{"formula": "zinc monoselenide", "case": "biaxially strained by +2% in the (001) plane", "xc": "GLLB-SC", "theoretical smallest direct gap [eV]": 2.141, "expt.": "ZnSe (F-43m): band gap = 2.7 eV (p-type)"}
{"formula": "wurtzite magnesium monoxide", "case": "biaxially strained by +3% in the (112̄0) plane", "xc": "WC", "theoretical smallest direct gap [eV]": 3.315, "expt.": "unstrained MgO (Fm-3m): band gap = 7.8 eV (direct)"}
{"formula": "SnGeSi2O8", "sg": "Pm", "case": "+2% biaxial strain in the (010) plane", "xc": "GW (G₀W₀@PBE)", "theoretical smallest direct gap [eV]": 3.751}
{"formula": "Mg5Hg2SeTe6", "sg": "Imm2", "xc": "DFT-HSE06", "theoretical smallest direct gap [eV]": 1.985}
{"formula": "ScTeCl", "case": "two-dimensional crystal, uniaxial Δa/a_0 = -1%, with a the shortest lattice vector", "xc": "DFT (LDA)", "theoretical smallest direct gap [eV]": 2.058}
{"formula": "ordered K₀.₅Na₀.₅I", "sg": "R3̄m, No. 166", "case": "biaxially strained by -3% in the (0001) plane", "xc": "DFT-PBEsol", "theoretical smallest direct gap [eV]": 3.670}
{"formula": "lutetium orthoniobate", "sg": "Cmmm, No. 65", "case": "at a pressure of 1.5 GPa", "xc": "HSE06@PBE", "theoretical smallest direct gap [eV]": 4.436}
{"formula": "tin(IV) oxide", "sg": "C222₁, No. 20", "case": "at the lattice parameters of TiO₂", "xc": "DFT-PBE", "theoretical smallest direct gap [eV]": 2.004, "expt.": "unstrained SnO2 (tetragonal, P42/mnm): band gap = 3.54 eV (300 K)"}
{"formula": "ordered W₀.₅Mo₀.₅Te₂", "sg": "P6̄m2, No. 187", "xc": "HSE06@PBE", "theoretical smallest direct gap [eV]": 1.355}
{"formula": "ordered Mg₀.₅Zn₀.₅Se", "sg": "P3m1, No. 156", "case": "biaxially strained by +0.8% in the (0001) plane", "xc": "PBE0@PBE", "theoretical smallest direct gap [eV]": 3.333}
{"formula": "Hf2TiSnS8", "case": "sheet, +0.5% uniaxial strain in its plane, at right angles to a shortest lattice vector", "xc": "HSEsol", "theoretical smallest direct gap [eV]": 1.734}
{"formula": "elemental silicon", "xc": "rVV10", "theoretical smallest direct gap [eV]": 2.596, "expt.": "smallest direct gap = 3.4 eV (diamond, approximate)"}
{"formula": "NaSrIn₃P₄", "sg": "P4̄3m, No. 215", "xc": "HSE06@PBE", "theoretical smallest direct gap [eV]": 0.852}
{"formula": "ordered Sn₀.₅Si₀.₅O₂", "sg": "Cmmm, No. 65", "case": "biaxially strained by +0.8% in the (100) plane", "xc": "GW (G₀W₀@PBE)", "theoretical smallest direct gap [eV]": 3.504}
{"formula": "Zn₃GeO₄", "sg": "Cm, No. 8", "case": "at a pressure of 6 GPa", "xc": "PBE+D3", "remark": "doubtful: the gap is so narrow that the bands may be crossed or inverted", "theoretical smallest direct gap [eV]": 1.750}
{"formula": "CdSiCS", "sg": "P3m1, No. 156", "case": "under uniaxial strain of -1% in the [0001] direction", "xc": "DFT-HSE06", "theoretical smallest direct gap [eV]": 2.090}
{"formula": "lead(II) zirconate", "sg": "P4mm, No. 99", "xc": "SCAN", "theoretical smallest direct gap [eV]": 2.939}
{"formula": "zincblende boron nitride", "case": "biaxially strained by +3% in the (111) plane", "xc": "GW (G₀W₀@PBE)", "theoretical smallest direct gap [eV]": 10.37, "expt.": "BN (hexagonal (layered), P63/mmc): smallest direct gap = 6.42 eV (film, 300 K, photocurrent excitation spectroscopy)"}
{"formula": "Al4As3Sb", "sg": "R3m", "case": "+3.6% biaxial strain in the (10-10) plane", "xc": "DFT-PBE", "theoretical smallest direct gap [eV]": 0.304}
{"formula": "InGaB2N4", "sg": "P-42m", "xc": "GW (G₀W₀@PBE)", "theoretical smallest direct gap [eV]": 2.727}
{"formula": "La₂ZnSiO₆", "sg": "P4/mmm, No. 123", "xc": "DFT-PBEsol", "theoretical smallest direct gap [eV]": 1.563}
{"formula": "Cs₂FeCdC₆N₆", "sg": "Fm3̄m, No. 225", "xc": "TPSS", "theoretical smallest direct gap [eV]": 4.255}
{"formula": "cubic perovskite lead(II) titanate", "xc": "PBE0", "theoretical smallest direct gap [eV]": 3.515}
{"formula": "silicon diphosphate", "sg": "P2₁/c, No. 14", "xc": "HSE06@PBE", "theoretical smallest direct gap [eV]": 7.433}